Computed values

Experimentally, unstrained SiC (3C, F-43m) has an electron mass of 0.32 m_e (conductivity). At the r²SCAN level, beta-SiC (-2% uniaxial strain along [110]) shows an electron effective mass m* of 0.29 m_0.
According to r²SCAN, Li2CN2 in I4/mmm (-1% uniaxial strain along [001]) has an electron effective mass m* of 0.74 m_0.
According to AM05+U, zinc-blende BeSe has an electron effective mass m* of 0.35 m_0.
According to GGA-PBEsol, cubic AlP (-2% uniaxial strain along [001]) (remark: doubtful: the result may have an error that comes from the set-up or the analysis) has an electron effective mass m* of 0.34 m_0.
According to DFT-LDA, BAsO4 in I-4 (on the lattice of BPO4) has an electron effective mass m* of 0.64 m_0.
At the GGA-PBEsol level, GeSi3 in P3m1 (-1.5% uniaxial strain along [0001], other dimensions held) (remark: doubtful: the gap is so narrow that the bands may be inverted) shows an electron effective mass m* of 0.27 m_0.
As measured, unstrained BaTiO3 (phase not stated) has an electron mass of 10 m_e (smallest effective mass, slightly oxygen-deficient). At the GGA-PBEsol level, rhombohedral BaTiO3 (-3% uniaxial strain along [0001]) (remark: doubtful: the result may have an error that comes from the set-up or the analysis) shows an electron effective mass m* of 1.29 m_0.
At the GGA-PBEsol level, NaTlO2 in R-3m shows an electron effective mass m* of 0.23 m_0.
At the r²SCAN level, TiSiC2 in P3m1 (+0.75% uniaxial strain along [11-20]) (remark: doubtful: the k-points may have missed a band edge, or a crossing of bands) shows an electron effective mass m* of 0.30 m_0.
At the DFT-LDA level, NaCl-type SrS (+1.2% biaxial strain in the (001) plane) (remark: doubtful) shows an electron effective mass m* of 0.40 m_0.
As measured, unstrained ZnS (P63mc) has an electron mass of 0.28 m_e (experimental value quoted from Madelung's 1992 compilation). At the rev-vdW-DF2 level, wurtzite ZnS in P63mc (-3% biaxial strain in the (11-20) plane) shows an electron effective mass m* of 0.18 m_0.
Measurements on unstrained Cu2O (cuprite, Pn-3m) find an electron mass of 0.99 m_e (polaron mass, uncorrected). According to PBE+D3, cuprite (Cu2O) (-0.5% biaxial strain in the (001) plane) has an electron effective mass m* of 0.95 m_0.
According to GGA-PBEsol, InAlN2 in Pmc21 has an electron effective mass m* of 0.17 m_0.
According to GGA-PBEsol, Ba2CuO2I in R-3m has an electron effective mass m* of 0.85 m_0.
At the GGA-PBEsol level, BeZnSe2 in R3m (+1% biaxial strain in the (0001) plane) shows an electron effective mass m* of 0.15 m_0.
Experiment gives unstrained SrO (Fm-3m) an electron mass of 0.77 m_e (polaron, Hall mobility). According to GGA-PBEsol, rock-salt SrO in Fm-3m (+0.75% biaxial strain in the (001) plane) (remark: doubtful) has an electron effective mass m* of 0.51 m_0.